Calculated properties

Within HSEsol, PuIn2 in #65 (remark: not the ground state) is found to have a calculated band gap Eg of 0.00 eV.

Within r²SCAN, Fr2TeCl6 in Fm-3m (+1.6% biaxial strain in the (110) plane) is found to have a strong optical absorption onset E_onset at 10 μm⁻¹ of 3.205 eV, a 589 nm reflectivity of 12.67 %, a refractive index at 589 nm of 2.105, an extinction coefficient k at 589 nm of 0.000, a refractive index at 193 nm of 0.265 and an extinction coefficient k at 193 nm of 0.166.

Within PET-OMat-S (machine-learned potential), Sc3FeSn in #221 is found to have a lowest optical-branch frequency at the BZ center (negative for an imaginary mode) of 60.74 cm^-1.

ScSb2O4Cl in #123 was studied in r²SCAN, where its orientationally averaged effective hole mass (harmonic average) equals 0.739 m0, its GH equals 52.83 GPa, its Hill-averaged Young's modulus equals 133.2 GPa, its C11 equals 211.1 GPa and its C12 equals 128.7 GPa.

Within PBEsol, YSc2S3 in #164 is found to have a bulk modulus of 107 GPa.

Within vdW-DF2, Si3CSe8 in #5 is found to have a formation energy of 0.01 eV/atom.

Within HSE06, Cd2HgS2Te in I-4m2 is found to have a calculated band gap Eg of 1.05 eV.

Within DSH, PbSnO3 in R3c is found to have a calculated band gap Eg of 3.30 eV. As measured, PbSnO3 (Fd-3m) has a band gap of 2.8 eV (powder, UV-vis diffuse reflectance).